First-principles data

Compound	Space group	Case	Functional	Remark	Result	measured
NbO₅P	P4/nmm	under biaxial strain of -3% in the (001) plane	PET-OMat-S (machine-learned potential)	-	energy relative to the unstrained cell 19.97 meV/atom; mean in-plane stress, positive in tension -8.051 GPa	-
ordered Ge₀.₈Si₀.₂	Imma	under biaxial strain of -1.5% in the (010) plane	DFT-PBEsol	-	longest distance from Ge to its first shell of neighbours 2.443 Å; strain normal to the (010) plane 0.788 %	-
O₄SiTi	Cmmm	-	DFT-HSE06	-	calculated smallest direct gap 2.521 eV	-
SSeW	P6̄m2	-	DFT-PBE	-	calculated band gap 0.61 eV	SSeW (P3m1): optical gap 1.89 eV (film, 1 layer, 4 K, reflectance contrast and photoluminescence)
Al₂CdO₆Sn	P6̄m2	-	DFT-r2SCAN	-	density of states within about 0.2 eV of the Fermi level 0.098 states/eV per atom	-
Br₂Cl₆TaY	P1	under uniaxial strain of +1% in the [001] direction, other dimensions fixed	DFT-PBE	doubtful	hole mass (harmonic mean over directions) 2.453 m_e	-
CdGaS₄Sb	I4̄	-	DFT-PBE	-	mean electron effective mass 0.50 electron masses	-
Cu3Au-type Au₃Pd	-	-	DFT-PBE	-	volume 17.3 Å³ per atom	-
ordered GaSe₀.₅S₀.₅	P6̄m2	under biaxial strain of -1.5% in the (0001) plane	DFT (LDA)	without LO-TO splitting	highest zone-center phonon frequency 363 cm⁻¹	unstrained GaSe0.5S0.5 (alloy, layered hexagonal, P63/mmc): highest zone-centre phonon 340 cm⁻¹ (Raman spectroscopy)
Be₂CdO₄Zn	Pm	under uniaxial strain of -1.5% in the [100] direction, other dimensions fixed	MACE-MPA-0 (machine-learned potential)	-	energy relative to the unstrained cell 1.566 meV/atom; uniaxial stress, positive in tension -3.358 GPa	-
ordered In₀.₇₅Ga₀.₂₅Sb	Cm	-	MACE-MPA-0 (machine-learned potential)	-	bulk modulus 42 GPa	-
Ge₅Si₉	R3m	-	PET-MAD-S 1.6 (machine-learned potential)	-	volume 21.0 Å³ per atom	-
wurtzite InP	-	-	GW (G₀W₀@PBE)	-	calculated smallest direct gap 1.264 eV	InP (P63mc): band gap 1.42 eV (nanostructure, 300 K, photoluminescence)
Co₃GeIrSi₃	R3	-	DFT-PBEsol	-	lattice constant a 6.378 Å; lattice constant c 7.916 Å; density 9.394 g/cm³; mean distance to the nearest neighbour 2.344 Å; shortest distance from Co to its first shell of neighbours 2.332 Å; longest distance from Co to its first shell of neighbours 2.818 Å	-
BInN₆Sc₄	P3m1	-	DFT-r2SCAN	-	volume 13.4 Å³ per atom	-
layered perovskite LaO₇RbTa₂	-	-	DFT-PBEsol	-	volume 15.2 Å³ per atom	-
3R-MoS₂	R3m	+2.4% [112̄0] uniaxial strain	PBE+D3(BJ)	-	lattice constant a 3.157 Å; lattice constant c 17.86 Å; density 5.098 g/cm³; mean distance to the nearest neighbour 2.393 Å; shortest distance from S to its first shell of neighbours 2.392 Å; longest distance from S to its first shell of neighbours 2.413 Å	unstrained MoS2 (3R, R3m): a = 3.17, c = 18.38 Å, density 5.0098 g/cm³ (single crystal)
cristobalite-type GeO₂	P4₁2₁2	under biaxial strain of +2.4% in the (001) plane	DFT-PBEsol	-	volume 15.4 Å³ per atom	unstrained GeO2 (P42/mnm): volume 9.26 Å³/atom (diffraction)
AgGaSn	I4mm	under biaxial strain of -1% in the (001) plane	DFT (LDA)	-	calculated band gap 0.00 eV	-
CdMgO₆Sn₂	R3	-	DFT-PBEsol	-	bulk modulus 145 GPa	-
AlB₄Zr	Pmmm	under biaxial strain of -1% in the (001) plane	PET-MAD-S 1.6 (machine-learned potential)	-	volume 9.5 Å³ per atom	-
Ti4CoNi	F-43m	-	DFT-PBE	-	volume 14.8 Å³ per atom	-
Sr2ZrNbO6	P4/mmm	-	MACE-MPA-0 (machine-learned potential)	-	bulk modulus 159 GPa	-
HfGeTe4	Cmc21	-	HSE06@PBE	-	calculated band gap 0.57 eV	optical gap 0.6 eV (assuming an indirect gap, at room temperature, from a Tauc plot of absorption)